Calculated properties

| crystal | symmetry | case | observed | theory | result |
|---|---|---|---|---|---|
| AlFe2B2 MAB phase | - | uniaxially strained by +3.6% along [100] | unstrained AlFe2B2 (orthorhombic AlFe2B2 type, Cmmm): saturation moment per atom 0.5 μB (powder, SQUID magnetometry) | SCAN | total magnetic moment per atom 0.59 μ_B/atom |
| Sn2FeTi5O | Cm, no. 8 | - | - | SOGGA | calculated band gap 0.00 eV |
| Ta3O8 | Pmma | +1.5% uniaxial strain along [010], other dimensions held | - | DFT-PBEsol | near-Fermi-level density of states (DOS, window half-width ≈ 0.4 eV) 0.439 states/eV per atom; strain energy 5.680 meV/atom; uniaxial stress (tension positive) 8.808 GPa |
| NaGe6 | Cmcm | - | - | DFT-PBEsol | enthalpy of formation -0.01 eV atom⁻¹ |